Compound & Symmetry & System & Functional & Remark & Result & lab value \\
\hline
cubic LaCoZn$_{3}$ & Pm$\bar{3}$m, cubic & - & SevenNet-l3i5 (machine-learned potential) & - & formation energy -0.12 eV/atom & - \\
tetragonal SrCaNi$_{2}$O$_{4}$ & I4/mmm, tetragonal & - & PBEsol+DMFT & - & largest lasting moment of a d shell in the paramagnet 1.785 μB; largest instantaneous moment of a d shell 1.849 μB & - \\
tetragonal AgCuZnSiSe$_{4}$ & I$\bar{4}$, tetragonal & - & PET-OMAD-S (machine-learned potential) & without LO-TO splitting & highest zone-center phonon 392 cm-1 & - \\
MAX-phase Mo$_{2}$GaC & - & +6.75% shear deformation between [1$\bar{1}$00] and [11$\bar{2}$0] & mBEEF & - & computed band gap 0.00 eV & unstrained Mo2GaC (P63/mmc): band gap = 0 eV (a metal, no gap) \\
Pt7In3 & C2/m & +1.6% uniaxial strain along [010], other dimensions held & SevenNet-0 (machine-learned potential) & - & energy relative to the unstrained cell 2.878 meV/atom; uniaxial stress, positive in tension 3.330 GPa & - \\
orthorhombic Cu$_{2}$CdSnTe$_{4}$ & Aem2, orthorhombic & - & PBEsol & - & density of states within about 0.4 eV of the Fermi level 0.334 states/eV per atom; shear modulus (Hill average) 14.90 GPa; Young's modulus (Hill average) 40.56 GPa; Poisson's ratio (Hill average) 0.361; longitudinal speed of sound in a polycrystal 3.351 km/s; transverse speed of sound in a polycrystal 1.563 km/s & - \\
monoclinic C$_{7}$H$_{5}$P & Pc, monoclinic & - & rVV10 & - & shear modulus (Hill average) 3.59 GPa; Young's modulus (Hill average) 9.54 GPa; Poisson's ratio (Hill average) 0.331 & - \\
orthorhombic Rh$_{2}$Ni$_{3}$ & Immm, orthorhombic & +1.5% equibiaxial strain in (001), other strain components zero & PBEsol & - & mean distance to the nearest neighbour 2.536 Å; shortest distance from Ni to its first shell of neighbours 2.527 Å; longest distance from Ni to its first shell of neighbours 2.640 Å & - \\
Y3Sc3RhPbSi & P-6 & -1.2% biaxial strain in the (0001) plane & PBEsol & - & volume 22.9 Å³/atom & - \\
hexagonal CsTmS$_{2}$ & P6$_{3}$/mmc, hexagonal & - & HSE06 & - & largest spin moment on one atom 1.988 μB & - \\
tetragonal PdCu$_{2}$Al & P4/mmm, tetragonal & - & MACE-MPA-0 (machine-learned potential) & - & volume 13.3 Å³/atom & - \\
BiTe & Fm-3m & - & LDA & - & density of states within about 0.4 eV of the Fermi level 0.771 states/eV per atom & - \\